Simulation summary

formula & space group & case & method & result & lab value \\
\hline
rhombohedral ordered Sn0.25Si0.75 & R3m & +3% uniaxial strain along [0001], other dimensions held & GFN1-xTB (tight binding) & lowest optical phonon at the zone centre (negative if imaginary) 66.68 cm⁻¹ & - \\
zincblende CuCl & - & -2% uniaxial strain along [001] & DFT-PBEsol & lowest optical phonon at the zone centre (negative if imaginary) 161.5 cm⁻¹ & - \\
tetragonal Ca2SbNbO6 & P4/mmm & - & MACE-MPA-0 (machine-learned potential) & lowest optical phonon at the zone centre (negative if imaginary) -160.1 cm⁻¹ & - \\
chalcopyrite SnCdAs2 & - & - & PET-OMat-S (machine-learned potential) & lowest optical phonon at the zone centre (negative if imaginary) 32.43 cm⁻¹ & - \\
tetragonal AlNbN & P4/nmm & - & PET-OMAD-S (machine-learned potential) & lowest optical phonon at the zone centre (negative if imaginary) 84.75 cm⁻¹ & - \\
trigonal NiCuCo & P3m1 & - & MACE-MPA-0 (machine-learned potential) & lowest optical phonon at the zone centre (negative if imaginary) 105.2 cm⁻¹ & - \\
ThHg2 & P63/mmc & -3.6% biaxial strain in the (10-10) plane, other dimensions held & DFT-PBEsol & lowest optical phonon at the zone centre (negative if imaginary) 59.80 cm⁻¹ & - \\
cubic ordered Mg0.75Zn0.25O & Pm-3m & -1.6% biaxial strain in the (001) plane & DFT-PBE & lowest optical phonon at the zone centre (negative if imaginary) 167.0 cm⁻¹; mean electronic relative permittivity 3.683 & - \\
orthorhombic SrF2 & - & - & DFT-PBEsol & lowest optical phonon at the zone centre (negative if imaginary) 55.05 cm⁻¹; mean electronic relative permittivity 2.457; long-wavelength refractive index (mean over directions) 1.568 & refractive index = 1.482 (PbCl2 type, at 589 nm); SrF2 (Fm-3m): electronic permittivity = 2.07 (on a single crystal) \\
Bi2RuAlO6 & Pmm2 & - & PET-OMat-S (machine-learned potential) & lowest optical phonon at the zone centre (negative if imaginary) -95.50 cm⁻¹ & - \\
cubic K3Sb & Fm-3m & on the lattice of K3Bi & DFT-PBEsol & lowest optical phonon at the zone centre (negative if imaginary) 52.17 cm⁻¹ & - \\
2H-Si & - & - & DFT (LDA) & lowest optical phonon at the zone centre (negative if imaginary) 94.88 cm⁻¹ & - \\
tetragonal ordered GaP0.5Sb0.5 & P-4m2 & - & optB88-vdW & lowest optical phonon at the zone centre (negative if imaginary) 65.79 cm⁻¹ & - \\
monoclinic Ag3LiSn2H4 & C2 & - & PET-OMat-S (machine-learned potential) & lowest optical phonon at the zone centre (negative if imaginary) -320.0 cm⁻¹ & - \\
rhombohedral ordered Cd0.5Zn0.5Te & R3m & -1% biaxial strain in the (0001) plane & bond-order (force field) & lowest optical phonon at the zone centre (negative if imaginary) 61.75 cm⁻¹ & - \\
perovskite-type RbNbO3 & Amm2 & - & DFT-PBEsol & lowest optical phonon at the zone centre (negative if imaginary) 29.64 cm⁻¹; mean electronic relative permittivity 5.383 & - \\